We ran a Pourbaix diagram (r2SCAN, with tabulated energies of ions and oxides) on HfTa2C3 [#71] (pH: 1) and found that its aqueous decomposition free energy ΔG_pbx at 0.3 V and pH 1 is 2.49 eV atom⁻¹, its mole fraction of constituent elements other than O and H leached or evolved as gas at 0.3 V, pH 1 is 50 % and its Pilling–Bedworth ratio for the O-containing solids formed at pH 1 and 0.3 V is 1.7. We ran a Pourbaix diagram (r2SCAN, with tabulated energies of ions and oxides) on Ti3WC4 [P63/mmc] (pH: 1) and found that its aqueous decomposition free energy ΔG_pbx at 0.3 V and pH 1 is 1.88 eV atom⁻¹, its mole fraction of constituent elements other than O and H leached or evolved as gas at 0.3 V, pH 1 is 88 % and its Pilling–Bedworth ratio for the O-containing solids formed at pH 1 and 0.3 V is 0.7.